Simulation summary

SrMgSn (Pnma) / DFT (r2SCAN) / lattice constant a 8.211 Å / lattice constant b 4.884 Å / lattice constant c 8.848 Å / density 4.317 g/cm³ / mean distance to the nearest neighbour 3.109 Å / mean distance from Sn to its 9 nearest neighbours 3.268 Å [observed: a = 8.18, b = 4.92, c = 8.75 Å (diffraction, on the paper's own axes)]
PtSiS (Pca21), (100) surface, 5.8 Å film / hybrid DFT (HSE06) / ionization potential 6.27 eV
Ag2Cu6Rh (Imm2, no. 44) / DFT (r2SCAN) / mean distance from Ag to its 12 nearest neighbours 2.673 Å
Mo2SSe2Te, sheet / DFT-PBEsol (remark: doubtful) / electron affinity 3.98 eV
Ag2GeS2Se (Cmc21, no. 36) / hybrid DFT (HSE06) / volume 23.9 Å³/atom
Sn3Cu2AuPd6 (Pmmm, no. 47), Cu_Sn (q = 0) center (next to 2 Au, 2 Cu and 8 Pd), 24-atom supercell, elemental reference states / mBEEF (remark: doubtful: it includes the strain energy of another functional's geometry) / formation energy 0.80 eV
1T-PtSe2 (P-3m1) / hybrid DFT (HSE06) / density of states within about 0.4 eV of the Fermi level 0.198 states/eV per atom
(110)-oriented CrW2TiN2 surface (P4mm, no. 99), 8.4 Å thick film / DFT (r2SCAN) / density of states within about 0.2 eV of the Fermi level 0.371 states/eV per atom